Computed values

At the r²SCAN level, the V$_\text{Nb}^{0}$ defect in trigonal NbPtSSe$_{3}$ (No. 156) (24-atom supercell, elemental reference states) (remark: doubtful: it includes the strain energy of another functional's geometry) shows a ΔE$_{f}$ of 3.7 eV. At the revPBE+D3 level, the As$_\text{Ga}^{0}$ defect in zinc-blende GaAs (No. 216) (periodic cell with 54 atoms) (remark: doubtful) shows a total spin magnetic moment of the cell of 0.002 Bohr magnetons. At the LDA level, a (010)-oriented surface of orthorhombic FeB$_{4}$ (No. 58) (slab thickness = 5.3 Å) shows a work function φ of 6.1 eV. According to PBEsol, orthorhombic ordered RbSnCl$_{2.5}$Br$_{0.5}$ (No. 65) has a formation energy of -1.4 eV atom⁻¹. At the PBE level, monoclinic ordered Ge$_{0.25}$Si$_{0.75}$ (No. 12) shows a shortest distance between non-H atoms of 2.372 Å. According to RPBE, a (11$\bar{2}$0)-oriented surface of rhombohedral AlCu (No. 166) (slab thickness = 8.3 Å) (remark: doubtful: it includes the strain energy of another functional's geometry) has a surface formation energy of 1.0 J m-2. As measured, ZnO (phase not stated) has an electron affinity of 4.1 eV (from conduction band level). At the PW91 level, a (001)-oriented surface of rock-salt ZnO (No. 225) (slab thickness = 6.4 Å) shows an electron affinity of 4.3 eV. According to PBEsol, SrBaPbF6 (P3m1) has a m$_{e}$* of 0.71 mₑ. In the lab, undoped Na2PdC2 (P-3m1) shows a smallest direct gap of 2.09 eV (powder, diffuse reflectance). At the PBE0 level, B substituting for C in Na2PdC2 (P-3m1) (1 in 12) (remark: doubtful) shows a calculated largest spacing between adjacent energy levels near the Fermi level of 0.832 eV, a total spin magnetic moment of the cell of 1 Bohr magnetons and a maximum site-projected spin moment of 0.267 Bohr magnetons. At the HSE06@PBE level, the (0001) surface of SiGe (R-3m) (12.8 Å film, hydrogen-capped) shows an electron affinity of 3.3 eV. At the HSE06 level, the Hf$_\text{Ti}$ defect in hexagonal TiSiC$_{2}$ (No. 186) (1 of 8 replaced) shows a calculated largest spacing between adjacent energy levels near the Fermi level of 1.610 eV and a calculated highest occupied to lowest unoccupied eigenvalue gap of 1.610 eV. According to PBEsol, tetragonal ordered LiI$_{0.875}$Br$_{0.125}$ (No. 139) (well-separated dopants) has a closest separation of the Br atom pair of 5.867 Å. According to PBEsol, the V$_\text{Si}^{0}$ defect (next to 2 Cd, 5 Os and 5 Si) in monoclinic Os$_{4}$Cd$_{3}$Si$_{3}$ (No. 12) (30-atom supercell, elemental reference states) has a ΔE$_{f}$ of 2.6 eV. At the r²SCAN level, a neutral Zr-on-Hf antisite in Hf2ZrTiO8 (I-42m) (24-atom cell) shows a calculated largest spacing between adjacent energy levels near the Fermi level of 3.790 eV and a calculated highest occupied to lowest unoccupied eigenvalue gap of 3.790 eV. According to PBE, a (010)-oriented surface of orthorhombic TiMo$_{2}$ (No. 69) (slab thickness = 11.4 Å) has a work function φ of 4.5 eV. At the PBEsol level, monoclinic ordered Hf$_{0.125}$Zr$_{0.875}$C (No. 12) shows an atomic volume of 13 Å^3/atom.